GGA-PBEsol run on L10 PdPt in P4/mmm, No. 123 finished: volume = 14.8 Å^3/atom
r²SCAN run on CuGaO4Si in Cc, No. 9, (001) in-plane biaxial strain of -0.5% finished: volume = 11.2 Å^3/atom
Stillinger-Weber (force field) run on Cd2SeTe in P2 finished: volume = 29.1 Å^3/atom
GGA-PBEsol run on 51R-silicon carbide in R3m, No. 160, (0001) in-plane biaxial strain of +2% finished: volume = 10.7 Å^3/atom [experiment: unstrained SiC (51-layer polytype, R3m): volume 10.34 Å³/atom (diffraction)]